## InSe$_3$Tl$_2$ in Ibam
r²SCAN+rVV10 results
average volume per atom: 28.0 Å^3/atom

## Ca$_2$GeI$_2$Sr in C2/m
r²SCAN+rVV10 results
average volume per atom: 35.1 Å^3/atom

## Mg4CdTe5 in I4/m
HSE06+D3 results
average volume per atom: 25.0 Å^3/atom

## Y3Hf4N8 in R-3m
r2SCAN results
average volume per atom: 13.0 Å^3/atom

## Ge$_{13}$Lu$_3$Ru$_4$ in Pm-3n
PBEsol results
average volume per atom: 17.5 Å^3/atom

## alpha-tantalum hemicarbide in P-3m1
r2SCAN results
average volume per atom: 13.8 Å^3/atom
experiment: volume = 13.77 Å³/atom (293 K, diffraction)

## Al$_5$Se$_{49}$Ta$_{24}$ in Pm
r²SCAN+D4 results
average volume per atom: 21.6 Å^3/atom

## B$_{15}$Cu$_{16}$InS$_{16}$Se$_{16}$ in P1
r²SCANh results
average volume per atom: 15.8 Å^3/atom

## CaO$_4$Sr in C2
r²SCANh results
average volume per atom: 13.8 Å^3/atom

## C$_6$Ga$_2$Hf$_9$ in P-31m
r2SCAN results
average volume per atom: 15.4 Å^3/atom

## Au$_4$Cu$_2$Pd$_3$Sn in Cmmm
r²SCAN+rVV10 results
average volume per atom: 15.6 Å^3/atom

## MgNOSe$_3$Y$_3$ in P2$_1$/m
r²SCAN+rVV10 results
average volume per atom: 20.2 Å^3/atom

## neodymium iridate (Nd$_2$Ir$_2$O$_7$) in P2$_1$
r2SCAN results
average volume per atom: 12.7 Å^3/atom

## GaGeNi in F-43m
r2SCAN results
average volume per atom: 14.8 Å^3/atom

## As$_6$S$_5$ in P1
r²SCAN+rVV10 results
average volume per atom: 25.7 Å^3/atom

## Pt2BiSb in P-6m2
r²SCAN+rVV10 results
average volume per atom: 21.7 Å^3/atom

## Li$_{24}$MgP$_4$Zn$_7$ in P3m1
r2SCAN results
average volume per atom: 14.3 Å^3/atom

## Ba$_7$Ca$_8$O$_{16}$Sn in Pm
r²SCAN0 results
average volume per atom: 17.5 Å^3/atom

## K6SrSi4O12 in C2/m
r2SCAN results
average volume per atom: 16.3 Å^3/atom

## Mg$_8$Mo$_{16}$NO$_{31}$ in Cm
r²SCAN+U results
average volume per atom: 12.1 Å^3/atom

## gold (Au) in Cmmm
r²SCAN+rVV10 results
average volume per atom: 18.7 Å^3/atom
experiment: Au (Fm-3m): volume = 16.96 Å³/atom (diffraction)

## BaSe$_4$W in Pnma
HSE06 results
average volume per atom: 33.0 Å^3/atom

## Ca$_4$GeSi in Pmc2$_1$
r²SCAN+rVV10 results
average volume per atom: 27.3 Å^3/atom

## SbSe$_2$ in C2/m
r²SCAN+rVV10 results
average volume per atom: 27.2 Å^3/atom

## La$_2$O$_4$Sr in Cmcm
r2SCAN results
average volume per atom: 17.4 Å^3/atom

## CoGeMnNi in P2$_1$/m
r2SCAN results
average volume per atom: 12.1 Å^3/atom

## MgSiP2 in Pna21
r2SCAN results
average volume per atom: 21.0 Å^3/atom
experiment: MgSiP2 (I-42d): volume = 20.65 Å³/atom (diffraction)

## GeLaSc in I4/mmm
r2SCAN results
average volume per atom: 26.1 Å^3/atom

## Ho2Pt in I4/mcm
r2SCAN results
average volume per atom: 24.8 Å^3/atom

## NiPdF6 in R-3
r²SCAN+U results
average volume per atom: 11.7 Å^3/atom

## FK$_2$ in P6$_3$/mmc
r2SCAN results
average volume per atom: 32.1 Å^3/atom

## Al$_7$F$_{24}$Pt in C2/m
r²SCAN0 results
average volume per atom: 11.7 Å^3/atom